## Mo2 Si6 Ti1 (space group C222, No. 21)
PET-MAD-S 1.6 (machine-learned potential) results
volume: 13 Å³ per atom

## Ge2 Pt6 Si1 (space group P-6, No. 174)
DFT-PBEsol results
volume: 15 Å³ per atom

## Ca1 Ga1 Ge1 H1 (space group P3m1, No. 156)
PET-OMat-S (machine-learned potential) results
volume: 18 Å³ per atom
experiment: volume = 17.90 Å³/atom (diffraction)

## Al10 C3 Ga2 (space group C2, No. 5)
SevenNet-l3i5 (machine-learned potential) results
volume: 19 Å³ per atom

## Pb2Si3Ge5 (space group C2)
PET-MAD-S 1.6 (machine-learned potential) results
volume: 25 Å³ per atom

## N1 Nb1 (space group Fm-3m, No. 225)
DFT-PBEsol results
volume: 10 Å³ per atom
experiment: volume = 10.50 Å³/atom (diffraction)

## RuRh (space group C2/m)
DFT-PBE results
volume: 14 Å³ per atom

## Cu2 O3 Sr1 (space group Pmmn, No. 59)
DFT-PBE results
volume: 14 Å³ per atom